First-principles data

formula & symmetry & system & method & cell volume per atom [A^3/atom] & observed \\
\hline
Al2PN & I-42d & - & DFT (r2SCAN) & 15 & - \\
Co7Ge & Cmmm & - & DFT (r2SCAN) & 11 & - \\
Nb5Ca2Na2RbO16 & P4/mmm & - & hybrid DFT (HSE06) & 14 & - \\
Hf4KS8 & R-3m & - & DFT (r2SCAN) & 28 & - \\
BeCu2SiS4 & I-4 & - & r2SCAN+rVV10 & 16 & - \\
cubic GeSe & - & - & r2SCAN+rVV10 & 22 & GeSe (Pnma): volume 22.57 Å³/atom (diffraction) \\
Pt4Ac4La & C2/m & - & DFT (r2SCAN) & 30 & - \\
Cu3Ca2Si5 & Ibam & - & DFT (r2SCAN) & 16 & - \\
Nb2CaO4 & Pbcm & - & DFT (r2SCAN) & 13 & volume 12.55 Å³/atom (diffraction) \\
RuTa2 & I4/mmm & - & DFT (r2SCAN) & 16 & - \\
ZrAgKTe3 & P2_1/m & - & r2SCAN+rVV10 & 31 & - \\
ordered KTe0.5Se1.5 & P2_1/c & - & r2SCAN+rVV10 & 34 & - \\
Sc2BiP & R-3m & - & DFT (r2SCAN) & 23 & - \\
WHfNa2O6 & R-3 & - & DFT (r2SCAN) & 12 & - \\
Y5CSe4 & R-3m & - & rev-vdW-DF2 & 22 & - \\
InCsI2 & R-3m & - & r2SCAN+rVV10 & 48 & - \\
cubic Sn2K2O3 & - & - & r2SCAN+rVV10 & 20 & Sn2K2O3 (R-3m): volume 21.28 Å³/atom (diffraction) \\
Pb3CuCa5 & P6_3/mcm & - & DFT (r2SCAN) & 29 & - \\
CaFe4B4 & P42/n & - & r2SCAN+rVV10 & 10 & - \\
Mg2TiN2 & P-3m1 & - & r2SCAN+rVV10 & 12 & - \\
FeAg & P4/mmm & - & DFT (r2SCAN) & 15 & - \\
Cu2Ba2S3 & C2/m & - & hybrid DFT (HSE06) & 26 & - \\
La2O2(O2) & C2/m & - & hybrid DFT (HSE06) & 15 & - \\
Ru2Mn2Cu3CaO12 & Pn-3 & - & DFT (r2SCAN) & 10 & - \\
LiGeBO4 & I-4 & - & DFT (r2SCAN) & 10 & volume 9.99 Å³/atom (diffraction) \\
CsZr2As3O12 & R-3c & - & hybrid DFT (HSE06) & 17 & - \\
TiCu3S4 & P-43m & - & DFT (r2SCAN) & 20 & - \\
Ti3Na2O7 & P2_1/m & - & DFT (r2SCAN) & 12 & volume 12.16 Å³/atom (diffraction) \\
Ga3AuV12 & Pmmm & - & DFT (PBEsol) & 13 & - \\
Al2Cu4Mg3 & C2/m & - & DFT (r2SCAN) & 15 & - \\
MnTi2B2 & P4/mbm & - & DFT (r2SCAN) & 10 & - \\
Li2Mg5Si4O14 & P-1 & no spin & r2SCAN+U & 11 & - \\